Calculations on SnAgLiNa (F-43m, no. 216) with r²SCAN yield a cell volume per atom of 19.7 Å3/atom. Calculations on AuLi2 (P6/mmm, no. 191) with r²SCAN yield a cell volume per atom of 14.8 Å3/atom. With r²SCAN, we obtain for WO3 (Pm-3m) a cell volume per atom of 13.7 Å3/atom. Experiment gives WO3 (P21/c) a volume of 13.24 Å³/atom (diffraction). Calculations on ordered Mg0.5Zn0.5SiO3 (C2/c, no. 15) with r²SCAN yield a cell volume per atom of 10.2 Å3/atom. With r²SCAN, we obtain for Ba3GeO (Pm-3m) a cell volume per atom of 31.1 Å3/atom. With r²SCAN, we obtain for In2K (P6/mmm, no. 191) a cell volume per atom of 31.8 Å3/atom. With r²SCAN, we obtain for Y2SbO2 (I4/mmm, no. 139) a cell volume per atom of 19.6 Å3/atom. Calculations on SrO (P-6m2) with r²SCAN yield a cell volume per atom of 16.9 Å3/atom. Measurements on SrO (Fm-3m) find a volume of 14.99 Å³/atom (diffraction). Calculations on ZrNbGa (I4/mmm) with GGA-PBEsol yield a cell volume per atom of 18.4 Å3/atom. With r²SCAN, we obtain for PbTeO3 (Cc, no. 9) a cell volume per atom of 18.5 Å3/atom. Measurements on PbTeO3 (C2/c) find a volume of 17.46 Å³/atom (295 K, diffraction). Calculations on BePd3 (P4/mmm, no. 123) with r²SCAN yield a cell volume per atom of 13.0 Å3/atom. Calculations on Pt2La2I (P63/mmc, no. 194) with r2SCAN+rVV10 yield a cell volume per atom of 29.6 Å3/atom. Calculations on AlGeTe (R-3m, no. 166) with r2SCAN+D4 yield a cell volume per atom of 28.3 Å3/atom. Calculations on ZnGa2As2PH3S (Cmc21) with HSE yield a cell volume per atom of 18.5 Å3/atom. With r2SCAN+rVV10, we obtain for RbGeS2 (C2/m, no. 12) a cell volume per atom of 29.5 Å3/atom. Calculations on PbNaP (R3m, no. 160) with r²SCAN yield a cell volume per atom of 27.5 Å3/atom.